DFT results

NaCl-type barium oxide by a symmetry test for piezoelectricity -> maximum piezoelectric energy-harvesting FOM (e31,f)²/(ε_0ε_r) 0.0 GPa, piezoelectric d coefficient for hydrostatic loading 0.0 pC/N, largest shear component of the piezoelectric tensor dij 0.0 pC/N, maximum thickness-shear electromechanical coupling coefficient k² 0.0 %
NbOF2 in C2 by r²SCAN -> mean atomic volume 13.4 Å³/atom
NiSi4 in P-3m1, No. 164 by r²SCAN -> net spin moment 0.00 μB per atom
SrCuP in P4/nmm, No. 129 by r²SCAN -> volumetric mass density 4.97 g/cc, formation energy with respect to competing phases 169 meV/atom, cohesive energy per atom 3.81 eV atom⁻¹, DOS(EF) 0.04 per eV per atom
lithium barium hydride in Pm-3m, No. 221 by r²SCAN -> average LO phonon energy 117 meV
sodium germanate in Cmc21, No. 36 by r²SCAN+rVV10 -> net spin moment 0.00 μB per atom
Pb4SCl6 in Imm2 by r²SCAN -> ε_inf 5.24
ordered Rb0.5K0.5Sn2 in Cm, No. 8, compare: mixture by PBEsol against the same mixture -> ΔE vs. competing-phase mixture (PBEsol) 14 meV/atom
ordered Na2.5Li0.5AlF6 in R3, No. 146 by r²SCAN -> mean atomic volume 11.2 Å³/atom
MgZrNi2Bi2 in I-42d, No. 122 by r²SCAN+rVV10 -> calculated direct band gap 0.30 eV
NaMnBeGe2 in P4/nmm, No. 129 by r²SCAN -> calculated band gap 0.00 eV
In4Ga3Se3 in P-3, No. 147, wavelength: 633, thickness: 10 by r²SCAN+rVV10 -> lowest of the three principal plasma energies 0.70 eV, ωp,mid/ωp,max (principal values) 1, optical reflectance for 633 nm light 72 %, plasmonic quality factor −ε1/ε2 at 633 nm 0.54, L* colour parameter 87, CIELAB a* -6
potassium aurate in Pmmm, No. 47, temperature: 300 by Boltzmann equation in PET-MAD, on a structure that the potential relaxed and DFT didn't -> coherence fraction κC/κL at 300 K (MLIP, BTE) 2 %, relative weight of the four-phonon channel in the scattering of phonons that carry heat, from MLIP-based Boltzmann transport at 300 K 17 %, Λ50 at 300 K (phonon BTE, MLIP) 21.7 nm
LiRuO2 in Pnnm, No. 58 by r²SCAN -> volumetric mass density 6.70 g/cc, formation energy with respect to competing phases 93 meV/atom, cohesive energy per atom 4.81 eV atom⁻¹, DOS(EF) 0.37 per eV per atom
LaNiIn4 in Cmcm by r²SCAN -> mean atomic volume 23.0 Å³/atom; vs experimental value: volume = 22.78 Å³/atom (diffraction)
strontium bromide in Pmn21, No. 31 by r²SCAN -> heat of formation -2.41 eV atom⁻¹; vs experimental value: SrBr2 (P4/n): formation enthalpy = -717.6 kJ/mol (298 K)
Pd4PtHgSe in P4/mmm, No. 123 by r²SCAN -> spectral bandwidth of optical hyperbolicity 0.00 eV, chroma C* 3, L* colour parameter 81, CIELAB a* 1, b* component in CIE L*a*b* color space 3, lowest of the three principal plasma energies 3.24 eV
ZrMoTc2 in Fm-3m, wavelength: 633, thickness: 10 by PBEsol, for the best-conducting or the mean polarisation -> lowest plasmon energy for the electric field along the most conductive direction or averaged over directions 10.68 eV
Rb2PtSe2 in Immm by r²SCAN+rVV10 -> minimum optical vibrational frequency 52 cm-1, highest Γ-point phonon frequency including LO–TO splitting 230 cm-1, total hyperbolic bandwidth 65 cm-1
HfGeTe in P4/nmm by r²SCAN -> signed spin polarisation of the current (majority +, minority −) 0.0 %, minimum plasma frequency over all directions 1.00 eV, maximum plasma frequency over all directions 4.42 eV, ρλ product 31.0 10⁻¹⁶ Ω m², best-axis resistivity scaling figure of merit ρ0 × λ 21.6 10⁻¹⁶ Ω m², ρ0λ along the worst transport axis 243.5 10⁻¹⁶ Ω m²
defect pyrochlore sodium tantalate by r²SCAN -> static relative permittivity 107.5; vs experimental value: NaTaO3 (Pnma): static permittivity = 113.8 (polycrystal, microwave measurement at 3.52 GHz)
CsCaTaO4 in P4/nmm by r²SCAN -> heat of formation -2.95 eV atom⁻¹
Ca3AsH3 in Pm-3m, No. 221 by r²SCAN with independent particles and r²SCAN's gap, where absorption reaches 1 per μm (remark: by direct transitions alone, 0.50 eV above the indirect gap) -> absorption onset (α = 1 μm⁻¹) 3.24 eV
Ba3I5Cl in Amm2 by HSE -> calculated direct band gap 4.04 eV
TlTaBr5Cl3 in P1, No. 1 by HSE -> calculated band gap 2.64 eV
Li2CaHfF8 in I-4, No. 82 by r²SCAN -> largest principal value of the r2SCAN BTE lattice thermal conductivity tensor at 300 K 4.17 W/(m·K), phonon mean free path at 50% cumulative lattice thermal conductivity at 300 K (BTE, r2SCAN) 34.4 nm, Tr(κL)/3 of the isotopically pure material at 300 K (BTE, r2SCAN functional) 3.95 W/(m·K), r2SCAN BTE 4ph share of heat-carrying phonon scattering at T = 300 K 7 %
Fe3GaH in Pm-3m, No. 221 by GGA-PBE -> minimum plasma frequency over all directions 3.52 eV, maximum plasma frequency over all directions 3.52 eV, √⟨v_F²⟩ 2.73 10⁵ m/s, ρλ product 11.7 10⁻¹⁶ Ω m², best-axis resistivity scaling figure of merit ρ0 × λ 11.7 10⁻¹⁶ Ω m², ρ0λ along the worst transport axis 11.7 10⁻¹⁶ Ω m²
Ca3GeSe2S2 in Cm by r²SCAN -> hole effective mass in the lightest direction 0.13 m₀, largest principal effective mass of holes 0.50 m₀, hole density-of-states effective mass 0.27 m₀, energy separation between the highest and second-highest valence bands at the VBM k-point 2.29 eV, minimum energy spacing between the highest and second-highest valence bands near the band edge 2.20 eV, depth of the highest opposite-spin valence state below the valence band maximum 0.00 eV
potassium azide in R-3m, No. 166 by r²SCAN, of the electrons alone, at long wavelengths -> optical refractive index 1.590, Δn 0.465; vs experimental value: KN3 (I4/mcm): size of the birefringence = 0.14 (at 589 nm, approximate value)
ScTiTaO6 in Cmmm by r²SCAN -> net spin moment 0.00 μB per atom
Li6MoN4 in P42/nmc, No. 137 by DD-r²SCANH with spin-orbit coupling -> Eg^dir − Eg (DD-r2SCANH) 0.05 eV
VPtSi in Pnma by r²SCAN -> heat of formation -0.79 eV atom⁻¹